Calculated properties

PdAu2In (P4/mmm) by DFT-PBEsol -> incompressibility 156 GPa
ordered Sn<sub>0.4</sub>Ge<sub>0.6</sub> (Imm2) by DFT-r2SCAN -> density 5.474 g/cc, mean nearest-neighbour distance 2.582 Å, length of lattice vector a 4.260 Å, unit-cell parameter b 4.275 Å, lattice constant c 30.34 Å, Ge–neighbour distance averaged over the 4 closest atoms 2.583 Å
TiMo<sub>3</sub> (Immm) by DFT-r2SCAN -> average volume per atom 15.6 A^3/atom
MgScPtAu (F-43m), lattice fixed to that of MgScPtCu by rSCAN -> electronic density of states near the Fermi level (within about 0.2 eV) 0.425 states/eV per atom, average Fermi velocity 8.827 10⁵ m/s
LaYAgZn (F-43m) by DFT (LDA) -> enthalpy of formation -0.27 eV atom⁻¹
SrGaAlTe<sub>2</sub>S<sub>2</sub> (Pnc2) by DFT-PBEsol -> average volume per atom 27.5 A^3/atom
W7Ge (Pm-3) by DFT-PBEsol -> frequency of the lowest Γ-point optical mode (negative values denote imaginary frequencies) 93.32 1/cm, electron-phonon coupling parameter 0.496, electronic MFP λ<sub>e</sub> (T = 300 K) 5.358 nm
ordered In<sub>0.2</sub>Al<sub>0.8</sub>P<sub>0.2</sub>As<sub>0.8</sub> (R3m) by DFT-PBEsol -> hole conductivity effective mass (directional harmonic mean) 0.239 m0, Hill-averaged shear modulus G<sub>H</sub> 37.10 GPa, Young's modulus (Voigt–Reuss–Hill average) 94.77 GPa, second-order elastic constant C<sub>11</sub> 127.2 GPa, second-order elastic constant C<sub>12</sub> 45.92 GPa
Nb4Mo (I4/m), -0.5% biaxial strain in the (001) plane by DFT-r2SCAN -> electronic density of states near the Fermi level (within about 0.2 eV) 1.132 states/eV per atom, E<sub>strain</sub> 0.679 meV/atom, average in-plane normal stress (+ tensile, − compressive) -1.146 GPa
Li<sub>10</sub>N<sub>3</sub>Br (P-6m2), +2% (0001) biaxial strain by DFT-HSE06 -> length of lattice vector a 7.480 Å, lattice constant c 3.830 Å, density 1.712 g/cc, mean nearest-neighbour distance 2.049 Å, min. Br–1NN distance 2.914 Å, largest Br–ligand distance in the first coordination shell 2.914 Å [expt.: unstrained Li10N3Br (P-6m2): a = 7.416, c = 3.865 Å (powder X-ray diffraction)]
CsInW<sub>2</sub>O<sub>8</sub> (P-3m1) by WC -> average volume per atom 20.5 A^3/atom
SrGa6 (P4/mmm) by PET-MAD-S 1.6 (machine-learned potential) -> incompressibility 54 GPa
FeCo2Pb (Fm-3m) by r2SCAN+rVV10 -> enthalpy of formation 0.26 eV atom⁻¹
PdAuNiSn<sub>2</sub> (P3m1) by r2SCAN+rVV10 -> average volume per atom 18.1 A^3/atom
Bi<sub>3</sub>AsTe<sub>6</sub> (R3m) by r2SCAN+D3(BJ) -> frequency of the lowest Γ-point optical mode (negative values denote imaginary frequencies) 12.40 1/cm
Ba2MgCdPt4In2 (C222) by rev-vdW-DF2 -> average volume per atom 24.0 A^3/atom